GaP; HSE06+D3; volume 20 Å³ per atom; vs experiment: volume = 20.24 Å³/atom (diffraction)